Simulation summary

Formula, Symmetry, System, Method, Remark, Result, experimental value
Sr2BiTaO6, Fm-3m, -, DFT-PBEsol, -, lowest optical phonon frequency at Γ (imaginary shown as negative) -206.2 cm-1, -
Co2AgAl, P4/mmm, -, MACE-MPA-0 (machine-learned potential), -, lowest optical phonon frequency at Γ (imaginary shown as negative) 30.61 cm-1, -
C₃H₂₀N₄Se₁₀, Fmm2, -, SevenNet-l3i5+D3(BJ) (machine-learned potential), doubtful: it relaxed to a cell whose proportions differ from the given one's by over 8%, lowest optical phonon frequency at Γ (imaginary shown as negative) 24.74 cm-1, -
IrGa₄Al intermetallic, I4/mcm, -, PET-MAD-S 1.6 (machine-learned potential), -, lowest optical phonon frequency at Γ (imaginary shown as negative) 81.91 cm-1, -
MgIrRuMnC, Pmmm, -, MACE-MPA-0 (machine-learned potential), not the ground state, lowest optical phonon frequency at Γ (imaginary shown as negative) 74.25 cm-1, -
Cr₂Fe₃Co₂ intermetallic, Cm, -, MACE-MPA-0 (machine-learned potential), doubtful: it relaxed to a cell whose proportions differ from the given one's by over 8%, lowest optical phonon frequency at Γ (imaginary shown as negative) 70.51 cm-1, -
LiTaSe3, R3c, -, DFT-HSE06, -, lowest optical phonon frequency at Γ (imaginary shown as negative) 57.71 cm-1, -
manganese cobalt germanide (MnCoGe), I4mm, -, DFT-PBEsol, -, lowest optical phonon frequency at Γ (imaginary shown as negative) 195.7 cm-1, -
Mn₂Pt₃Ni₂ intermetallic, R3m, -, MACE-MPA-0 (machine-learned potential), -, lowest optical phonon frequency at Γ (imaginary shown as negative) 39.98 cm-1, -
ZrGaSn₂ intermetallic, I4/mmm, -, PET-OMAD-S (machine-learned potential), -, lowest optical phonon frequency at Γ (imaginary shown as negative) 83.17 cm-1, -
beryllium cadmium telluride (BeCd₄Te₅), I-4, -, PET-MAD-S 1.6 (machine-learned potential), -, lowest optical phonon frequency at Γ (imaginary shown as negative) 45.14 cm-1, -
magnesium gold germanide (Mg₄Au₃Ge), R-3m, -, PET-MAD-S 1.6 (machine-learned potential), -, lowest optical phonon frequency at Γ (imaginary shown as negative) 38.22 cm-1, -
BaGe₄O₉, P321, ε_biax = -0.8% in the (11-20) plane, DFT-PBEsol, -, lowest optical phonon frequency at Γ (imaginary shown as negative) 49.48 cm-1; direction-averaged optical dielectric constant 3.546; directionally averaged long-wavelength refractive index 1.883, "unstrained BaGe4O9 (P321): refractive index 1.783 (at 589 nm, along c, polarizing microscope)"
sodium lithium yttrium phosphide (NaLi₂YP₂), P-3m1, -, MACE-MPA-0 (machine-learned potential), -, lowest optical phonon frequency at Γ (imaginary shown as negative) 134.2 cm-1, -
ytterbium bismuth oxide (Yb₄Bi₂O), I4/mmm, -, MACE-MPA-0 (machine-learned potential), -, lowest optical phonon frequency at Γ (imaginary shown as negative) 65.71 cm-1, -
sodium silver chloride (Na₂AgCl), Cmcm, -, DFT-PBEsol, -, lowest optical phonon frequency at Γ (imaginary shown as negative) 37.28 cm-1, -
CFN, Pmmn, at 1.5 GPa, PBEsol+D3(BJ), -, lowest optical phonon frequency at Γ (imaginary shown as negative) 67.71 cm-1, -
titanium gallium hydride (TiGaH₆), R-3m, -, SevenNet-0 (machine-learned potential), -, lowest optical phonon frequency at Γ (imaginary shown as negative) 131.1 cm-1, -
barium palladium selenide (Ba₂PdSe), R-3m, -, DFT-PBEsol, -, lowest optical phonon frequency at Γ (imaginary shown as negative) 65.63 cm-1, -
barium strontium niobium oxide (BaSrNb₂O₆), Fm-3m, -, MACE-MPA-0 (machine-learned potential), -, lowest optical phonon frequency at Γ (imaginary shown as negative) -51.06 cm-1, -
Rh₇Au₂ intermetallic, P-31m, -, DFT-PBEsol, -, lowest optical phonon frequency at Γ (imaginary shown as negative) 82.40 cm-1, -
SrIrIn intermetallic, Pnma, -, MACE-MPA-0 (machine-learned potential), -, lowest optical phonon frequency at Γ (imaginary shown as negative) 44.73 cm-1, -
Re₂IrNi₃Ga₂ intermetallic, P-4m2, -, DFT-PBEsol, -, lowest optical phonon frequency at Γ (imaginary shown as negative) 88.70 cm-1, -
V4GaB, P4/mcc, -, PET-OMAD-S (machine-learned potential), -, lowest optical phonon frequency at Γ (imaginary shown as negative) -118.0 cm-1, -